Crystal & Space group & System & Method & Result & measured \\
\hline
RbCsS & P4/nmm & - & PBEsol & calculated direct band gap 2.003 eV & - \\
orthorhombic KHg₂InSe₄ & #23 & - & ωB97X & calculated direct band gap 6.327 eV & - \\
monoclinic Y₂C₃N₆ & #12 & - & B3PW91 & calculated direct band gap 4.171 eV & - \\
monoclinic K₂PbHfTe₄ & #10 & at 1.5 GPa & DD-PBE0 & calculated direct band gap 0.889 eV & - \\
AgAlSO5 & C2/c & - & DD-RSH-CAM & calculated direct band gap 6.889 eV & - \\
8H-SiC & - & +3% [0001] uniaxial strain, lateral dimensions fixed & DD-r2SCANH & calculated direct band gap 4.139 eV & unstrained SiC (cubic, F-43m): smallest direct gap = 6.0 eV (300 K) \\
trigonal Li₃Lu₂ScTe₆ & #162 & - & Hartree-Fock & calculated direct band gap 8.054 eV & - \\
baddeleyite-type HfO₂ & - & applied [100]–[010] shear of +4.5% & HLE17 & calculated direct band gap 4.385 eV & unstrained HfO2 (monoclinic, P21/c): smallest direct gap = 5.61 eV (powder, 300 K, diffuse reflectance) \\
monoclinic NaSe & #12 & in the NaS lattice & vdW-DF-cx & calculated direct band gap 0.605 eV & - \\
orthorhombic InAlGa₂Sb₄ & #38 & - & DD-r2SCANH & calculated direct band gap 0.755 eV & - \\
tetragonal BaSrSn₂N₄ & #82 & uniaxial strain ε = +1% along [110] & vdW-DF-cx & calculated direct band gap 1.166 eV & - \\
orthorhombic K₃VO₄ & #44 & - & HISS & calculated direct band gap 5.350 eV; hole effective mass (harmonic mean over directions) 2.901 m_0 & - \\
AlN & - & uniaxial strain ε = -2% along [0001] & HSE06 & calculated direct band gap 5.596 eV & unstrained AlN (wurtzite, P63mc): band gap = 6.28 eV (300 K) \\
monoclinic K₄H₂ClBr & #10 & at 8 GPa & PBEsol & calculated direct band gap 4.111 eV & - \\
trigonal Mg₂CdHgTe₄ & #156 & (0001) in-plane biaxial strain of -2% & DD-r2SCANH & calculated direct band gap 1.552 eV & - \\
orthorhombic AgHSe & #39 & - & optB88-vdW & calculated direct band gap 1.691 eV & - \\
monoclinic LiCdGaTe₃ & #8 & - & TPSSh & calculated direct band gap 1.570 eV & - \\
tetragonal Mg₂CdZnSe₄ & #115 & (110) in-plane biaxial strain of +2% & r2SCAN+D3(BJ) & calculated direct band gap 2.066 eV & - \\
NaBa2TlI6 & R3 & - & PBEsol & calculated direct band gap 3.627 eV & - \\
tetragonal MgInBr₂Cl & #123 & uniaxial strain ε = +3% along [110] & r2SCAN & calculated direct band gap 3.090 eV & - \\
SrLa2Te2F4 & I4/mmm & - & evGW0@PBEsol & calculated direct band gap 2.111 eV & - \\
tetragonal Zn₂GaPN₄ & #82 & - & LDA & calculated direct band gap 3.008 eV & - \\
trigonal Ga₂AsSb & #156 & at 4 GPa & HSE06 & calculated direct band gap 0.308 eV & GaAs0.5Sb0.5 (alloy, F-43m) at ambient pressure: band gap = 0.81 eV \\
cubic SrCaAuP & #216 & - & vdW-DF-C09 & calculated direct band gap 0.709 eV & - \\
trigonal HgO & #154 & (112̄0) in-plane biaxial strain of +4.5% & BLYP+D3(BJ) & calculated direct band gap 1.466 eV & - \\
orthorhombic InAl₂NAs₂ & #44 & in the InAl₂NP₂ lattice & HISS+SOC & calculated direct band gap 1.556 eV & - \\
cubic KAgGeCl₆ & #216 & - & r2SCANh & calculated direct band gap 2.934 eV & - \\
monoclinic LuSbO₄ & #13 & - & HSE06 & calculated direct band gap 4.234 eV & - \\
cubic BaSrSn & #216 & - & LC-ωPBE & calculated direct band gap 4.614 eV & - \\
In3Ga5Se5S3 & P3m1 & - & r2SCAN+D3(BJ) & calculated direct band gap 1.267 eV & - \\
monoclinic Pb₃SnTe₄ & #12 & - & GAM & calculated direct band gap 0.805 eV & - \\
tetragonal Cs₂SCl₄IBr & #107 & - & PBEsol & calculated direct band gap 1.665 eV & - \\